LaMnZn$_2$ (P4/mmm) was studied in PET-OMat-S (machine-learned potential), where its volume per atom equals 19.8 Å³/atom.
manganese selenide (Fm$\bar{3}$m) (at 3 GPa) was studied in SevenNet-0 (machine-learned potential), where its polycrystalline P-wave velocity equals 4.760 km/s, its shear sound speed (polycrystalline) equals 2.684 km/s and its elastic Debye temperature θ$_D$ equals 331.9 K. Experiment gives MnSe (cubic, Fm-3m) at ambient pressure a Debye temperature of 360 K.
Within r2SCAN+D3(BJ), GeGa2Te4 (R-3m) (at 3 GPa) is found to have a (V − V$_0$)/V$_0$ of -7.812 %.
cesium hydrogen sulfate (P2$_1$/c) (-1.6% uniaxial strain parallel to [100]) was studied in PBEsol, where its E(ε) − E(0) equals 0.345 meV atom⁻¹ and its tension-positive uniaxial stress equals -0.321 GPa.
In$_2$AlAs$_3$ (Imm2) was studied in PBEsol (remark: without LO-TO splitting), where its maximum zone-center phonon frequency (no LO-TO splitting) equals 338 cm⁻¹.
ScTlTe$_2$ (I4/mcm) was studied in PET-MAD-S 1.6 (machine-learned potential) (remark: without LO-TO splitting), where its maximum zone-center phonon frequency (no LO-TO splitting) equals 267 cm⁻¹.
magnesium gallate (R3m) was studied in GFN1-xTB (tight binding), where its bulk modulus equals 111 GPa. Experiment gives MgGa2O4 (spinel, Fd-3m) a bulk modulus of 192 GPa (derived from measured elastic constants).
Within PET-OMat-S (machine-learned potential), Au$_3$CuSn$_4$ (P$\bar{3}$m1) is found to have a volume per atom of 22.7 Å³/atom.
Within PBE, ordered Ba$_{0.5}$Sr$_{0.5}$TiO$_3$ (Pm) (-1.5% uniaxial strain parallel to [100]) is found to have a conduction-band effective mass of 0.71 m0.
beta-gallium(II) sulfide was studied in GW (G0W0 from PBE), where its calculated min. direct gap equals 2.780 eV. When it is measured, the smallest direct gap is 3.05 eV (hexagonal).
Within PBE, HfWO5 (Pmc21) is found to have a volume per atom of 19.6 Å³/atom.
iron (Fm$\bar{3}$m) was studied in SevenNet-l3i5 (machine-learned potential), where its volume per atom equals 10.7 Å³/atom. In the lab, it shows a volume of 11.58 Å³/atom (diffraction).